DFT results

Formula; Space group; Case; Functional; Result; observed
rutile GeO2; P42/mnm; -; SevenNet-0 (machine-learned potential); formation energy from the elements -1.7 eV/atom; formation enthalpy -580.1 kJ/mol (298.15 K)
tetragonal ZrO2; -; -2.25% uniaxial strain along [110], other dimensions held; PET-MAD-S 1.6 (machine-learned potential); "energy relative to the unstrained structure 8.230 meV/atom; uniaxial stress (+ tensile, − compressive) -10.62 GPa"; -
monoclinic MoSeS; C2/m; -; rVV10; theoretical band gap 0.8 eV; MoSeS (P3m1): optical gap 1.78 eV (film, 1 layer, 0 K, photoluminescence of the neutral exciton)
monoclinic YInGa4Al2N8; Cm; -; RPBE; theoretical minimum direct energy gap 1.985 eV; -
orthorhombic Li2BiNbO6; Amm2; -; B3LYP; theoretical minimum direct energy gap 2.164 eV; -
SiSn; Imm2; -; SevenNet-0 (machine-learned potential); min. optical phonon freq. at Γ (imag. as negative) 56.99 cm⁻¹; -
tetragonal Pb2ZrTaO6; P4/mmm; -2.25% biaxial strain in the (001) plane, other dimensions held; SevenNet-l3i5 (machine-learned potential); "energy relative to the unstrained structure 17.98 meV/atom; half-trace of the in-plane stress tensor (compression negative) -9.525 GPa"; -
monoclinic SrLaNi3O7; Cm; -; PBE+U; magnetization M 0.0 μB/atom; -
Heusler FeCo2Si; -; -0.5% biaxial strain in the (001) plane; MACE-MPA-0 (machine-learned potential); mean atomic volume 11 Å³/atom; -
orthorhombic TaW; Cmmm; -1.2% biaxial strain in the (001) plane; WC; theoretical band gap 0.0 eV; -
tetragonal ordered Ta0.5Nb0.5Co3; P4/mmm; +2% uniaxial strain along [100], other dimensions held; PBEsol; "average nearest-neighbor distance ⟨dNN⟩ 2.534 Å; shortest Ta–X distance (X in the first shell) 2.537 Å; longest center-to-vertex distance in the Ta coordination polyhedron 2.562 Å"; -
VZrSe4; -; sheet; revPBE; theoretical band gap 0.0 eV; -